Compound; Symmetry; Case; observed; Functional; Remark; Result
Ca5NbN4F2; Amm2; -; -; hybrid DFT (HSE06); -; calculated smallest direct band-gap energy Eg,dir 1.22 eV
rhombohedral samarium copper oxide SmCuO2; R-3m; -; -; GW (G0W0 from r2SCAN); 4f levels left out; "calculated smallest direct band-gap energy Eg,dir 4.28 eV; QP weight at the VBM 0.69; QP weight at the CBM 0.80"
triclinic strontium rhodium fluoride SrRhF6; P-1; -; -; hybrid DFT (HSE06); -; calculated smallest direct band-gap energy Eg,dir 2.32 eV
Cu2ZnSnS4; I-4; on the r2SCAN structure; -; G0W0 from HSE06; -; calculated smallest direct band-gap energy Eg,dir 1.61 eV
layered perovskite strontium orthotitanate; -; using the r²SCAN-relaxed structure; -; evGW0; -; calculated smallest direct band-gap energy Eg,dir 4.53 eV
α-TiNBr; Pmmn; -; -; GW (G0W0 from r2SCAN); -; "calculated smallest direct band-gap energy Eg,dir 1.37 eV; calculated band gap in the presence of spin-orbit coupling 1.38 eV; calculated min. direct gap (incl. SOC) 1.38 eV"
Cu2ZnSiSe2S2; Fmm2; -; -; GW (G0W0 from r2SCAN); -; "calculated smallest direct band-gap energy Eg,dir 2.07 eV; calculated band gap in the presence of spin-orbit coupling 2.06 eV; calculated min. direct gap (incl. SOC) 2.06 eV"
cubic RuSe2 (ruthenium diselenide); Pa-3; using the r²SCAN-relaxed structure; -; G0W0 from r2SCAN; -; calculated smallest direct band-gap energy Eg,dir 1.00 eV
monoclinic Cs3Ge2H4; C2/c; -; -; r2SCAN+rVV10; -; calculated smallest direct band-gap energy Eg,dir 0.27 eV
tetragonal lithium magnesium protactinium sulfide Li2MgPaS4; I-4m2; -; -; hybrid DFT (HSE06); -; calculated smallest direct band-gap energy Eg,dir 1.71 eV
karrooite (magnesium dititanate); Cmcm; using the r²SCAN-relaxed structure; band gap = 3.6 eV (298 K); G0W0 from PBE; -; calculated smallest direct band-gap energy Eg,dir 4.76 eV
rhombohedral barium nickel oxide Ba3NiO4; R-3; -; -; hybrid DFT (HSE06); -; calculated smallest direct band-gap energy Eg,dir 3.61 eV
monoclinic potassium lanthanum neptunium telluride K2LaNpTe4; P2/m; -; -; r2SCAN+rVV10; -; calculated smallest direct band-gap energy Eg,dir 0.99 eV
triclinic magnesium vanadium oxide MgVO3; P-1; -; -; r2SCAN+U; -; calculated smallest direct band-gap energy Eg,dir 1.42 eV
tetragonal BaCuSF (barium copper sulfur fluoride); P4/nmm; using the r²SCAN-relaxed structure; band gap = 3.2 eV (P4/nmm, 298 K, bulk, undoped); G0W0 from HSE06; -; calculated smallest direct band-gap energy Eg,dir 3.55 eV
trigonal cesium thallium neptunium fluoride CsTlNpF6; P312; -; -; hybrid DFT (HSE06); -; calculated smallest direct band-gap energy Eg,dir 4.12 eV
spinel ZnFe2O4; Fd-3m; -; smallest direct gap = 2.3 eV (spinel, optical); r2SCANh; -; calculated smallest direct band-gap energy Eg,dir 2.28 eV
rhombohedral rubidium neptunium oxide Rb4NpO6; R-3c; -; -; hybrid DFT (HSE06); -; calculated smallest direct band-gap energy Eg,dir 1.36 eV
monoclinic lead bismuth vanadium oxide Pb3BiV3O12; Cc; using the r²SCAN-relaxed structure; -; evGW0; -; calculated smallest direct band-gap energy Eg,dir 4.70 eV
ceria (CeO2); -; using the r²SCAN-relaxed structure; smallest direct gap = 3.27 eV (cubic fluorite, powder, UV-vis absorption); HLE17; -; calculated smallest direct band-gap energy Eg,dir 1.68 eV
AgCuS; Pnma; -; AgCuS (room-temperature orthorhombic (beta), Cmc21): band gap = 0.9 eV (optical diffuse reflectance); GW (G0W0 from r2SCAN); -; "calculated smallest direct band-gap energy Eg,dir 1.05 eV; QP weight at the VBM 0.71; QP weight at the CBM 0.74; calculated band gap in the presence of spin-orbit coupling 1.06 eV; calculated min. direct gap (incl. SOC) 1.06 eV"
orthorhombic cesium lead sulfide Cs5PbS4; Pmmn; -; -; r2SCAN+rVV10; -; "calculated smallest direct band-gap energy Eg,dir 0.39 eV; calculated band gap in the presence of spin-orbit coupling 0.38 eV"
La2Hf2O5Se2; I4/mmm; -; -; GW (G0W0 from r2SCAN); -; "calculated smallest direct band-gap energy Eg,dir 3.31 eV; calculated band gap in the presence of spin-orbit coupling 3.16 eV; calculated min. direct gap (incl. SOC) 3.16 eV"
tetragonal Cu2MgSiSe4; I-42m; -; -; GW (G0W0 from r2SCAN); -; "calculated smallest direct band-gap energy Eg,dir 2.14 eV; calculated band gap in the presence of spin-orbit coupling 2.11 eV; calculated min. direct gap (incl. SOC) 2.11 eV"
tetragonal strontium lead zinc fluoride SrPbZn2F8; I-4; -; -; hybrid DFT (HSE06); -; calculated smallest direct band-gap energy Eg,dir 6.55 eV
monoclinic CaV2O6 (calcium metavanadate); C2/m; using the r²SCAN-relaxed structure; -; evGW0; -; calculated smallest direct band-gap energy Eg,dir 5.52 eV
rhombohedral titanium vanadium oxide TiVO3; R-3; -; -; GW (G0W0 from r2SCAN); -; "calculated smallest direct band-gap energy Eg,dir 0.99 eV; calculated band gap in the presence of spin-orbit coupling 0.78 eV"
LaMoO4; I41/a; -; -; GW (G0W0 from r2SCAN); -; "calculated smallest direct band-gap energy Eg,dir 1.21 eV; calculated band gap in the presence of spin-orbit coupling 1.15 eV; magnitude of the conduction-band-edge exchange splitting 0.20 eV; QP weight at the VBM 0.63; QP weight at the CBM 0.63"
InRhO3 perovskite; -; -; -; GW (G0W0 from r2SCAN); -; "calculated smallest direct band-gap energy Eg,dir 1.69 eV; calculated band gap in the presence of spin-orbit coupling 1.68 eV; calculated min. direct gap (incl. SOC) 1.68 eV"
triclinic barium aluminum chromium oxide BaAlCr2O8; P1; -; -; r2SCAN+U; -; calculated smallest direct band-gap energy Eg,dir 0.17 eV
trigonal sodium silver neptunium bromide NaAgNpBr6; P-31c; -; -; r2SCAN+rVV10; -; calculated smallest direct band-gap energy Eg,dir 1.45 eV
hexagonal LaBr3; P63/m; on the r2SCAN+rVV10 structure; optical gap = 5.4 eV (10 K, synchrotron luminescence excitation spectra); G0W0 from HSE06; -; calculated smallest direct band-gap energy Eg,dir 5.87 eV